crystal  space group  system  theory  cell volume per atom [Å3/atom]  experiment
Co3Ni  #187  at 16 GPa  EAM (force field)  10.5  -
tritin tetraoxide  #14  -  rVV10  17.2  -
ZrNiGe  P4/nmm  -  BLYP  16.8  -
Mo2Al3  #139  at 1.5 GPa  LDA  14.6  -
CrB-type NbB  Cmcm  -  OFR2  11.3  volume 11.39 Å³/atom (diffraction)
B-type scandium(III) oxide  -  at 1.5 GPa  HSE12s  10.8  Sc2O3 (Ia-3) at ambient pressure: volume 11.80 Å³/atom (diffraction)
TaCo4Al5  #123  biaxially strained by -0.5% in the (001) plane  r2SCAN+rVV10  12.1  -
YGaH6  #225  -  r²SCAN  14.1  -
Ag2CuAu9  #12  -  EAM (force field)  16.5  -
Zr6WSb2  P-62m  -  r²SCAN  22.2  -
In3B5P6As2  #160  -  PET-OMAD-S (machine-learned potential)  15.9  -
Y2InC  #194  -  MS0  22.9  -
Li3AsSSe3  Cm  -  GGA-PBEsol  22.4  -
CaAu2Si2  #139  -  PET-MAD-S 1.6 (machine-learned potential)  19.0  volume 18.70 Å³/atom (diffraction)
ordered Ga0.625Al0.375Se0.875S0.125  #156  at 2 GPa  r2SCAN+D3(BJ)  22.9  -
ordered Cd0.75Hg0.25Se0.25S0.75  #46  -  GGA-PBEsol  25.8  -
ordered Mg0.25Cd0.5Zn0.25Te  #160  biaxially strained by -1.5% in the (0001) plane  PET-OMAD-S (machine-learned potential)  31.8  -
Ca2N2Br  #15  biaxially strained by -1% in the (010) plane  r²SCAN  17.9  -
Sr4AgCu3  #25  uniaxial strain ∥ [100]: +0.5%  GGA-PBEsol  27.9  -
BiPOS2  P4/nmm  at 2 GPa  LDA  17.1  -
Sc3As2Se  #15  -  GGA-PBEsol  19.8  -
Ir4As4TeS3  R3  -  r²SCAN  17.4  -
La2PbI2  #166  -  vdW-DF3-opt1  39.4  -
MgHCl  #194  biaxially strained by +1.5% in the (11-20) plane  r²SCAN  19.8  -